Crystal, Case, Theory, Volume per atom [A^3/atom], measured
CdSb-type zinc monoantimonide, pressurized to 2 GPa, DFT-PBEsol, 23, ZnSb (Pbca) at ambient pressure: volume 24.41 Å³/atom (diffraction)